Calculated properties

According to DFT-PBE, Ba2PbO4 (I4/mmm, #139) (in the Ba2SnO4 lattice) has a total (electronic + ionic) dielectric constant of 22.
According to DFT-PBEsol, Zn2SSe (P3m1, #156) has a total (electronic + ionic) dielectric constant of 10.
According to DFT-PBEsol, zinc-blende CdS (F-43m, #216) (remark: doubtful) has a total (electronic + ionic) dielectric constant of 10. Experimentally, CdS (P63mc) has a static permittivity of 9.53 (single crystal, SAW substrate).
At the DFT-PBEsol level, CdZnS2 (P63mc, #186) ((10-10) in-plane biaxial strain of -2%) (remark: doubtful) shows a total (electronic + ionic) dielectric constant of 9.
According to DFT-PBE, Ga2O3 (Pbcn) has a total (electronic + ionic) dielectric constant of 18. Experimentally, Ga2O3 (C2/m) has a static permittivity of 10 (approximate).
According to DFT-PBEsol, Ga3AlP4 (Amm2, #38) ((001) in-plane biaxial strain of +0.75%) has a total (electronic + ionic) dielectric constant of 12.
According to DFT-PBE, diamond (C) (+4.5% axial strain along [001] at fixed cross-section) has a total (electronic + ionic) dielectric constant of 6. Experiment gives unstrained C (diamond, Fd-3m) a static permittivity of 5.66 (single crystal, at 1 kHz).
According to DFT-PBEsol, AlN (external pressure of 2.5 GPa) has a total (electronic + ionic) dielectric constant of 9. Measurements on AlN (P63mc) at ambient pressure find a static permittivity of 8.8 (298 K).
According to DFT-PBEsol, Ga4SeS3 (Pm) has a total (electronic + ionic) dielectric constant of 12.
At the DFT-PBEsol level, La2O2Se (P-3m1, #164) (remark: doubtful) shows a total (electronic + ionic) dielectric constant of 16.
According to DFT-PBEsol, SrLaGaO4 (I4mm, #107) has a total (electronic + ionic) dielectric constant of 32. When SrLaGaO4 (tetragonal, I4/mmm) is measured, the static permittivity is 22 (approximate).
At the r2SCAN+D3(BJ) level, CdZn4SSe4 (Imm2, #44) shows a total (electronic + ionic) dielectric constant of 9.
According to DFT (LDA), α-CsCl (Pm-3m) (at 1.5 GPa) has a total (electronic + ionic) dielectric constant of 7. As measured, CsCl (Pm-3m) at ambient pressure has a static permittivity of 7.2.
According to DFT (LDA), GaP has a total (electronic + ionic) dielectric constant of 13. Experimentally, it has a static permittivity of 11.1 (cubic).
According to DFT-PBE, fluorite-type MgF2 has a total (electronic + ionic) dielectric constant of 11. When MgF2 (P42/mnm) is measured, the static permittivity is 5.5.
At the PBE+D3(BJ) level, carobbiite (KF) (+1% strain applied along the [001] axis) shows a total (electronic + ionic) dielectric constant of 6. Measurements on unstrained KF (Fm-3m) find a static permittivity of 5.46.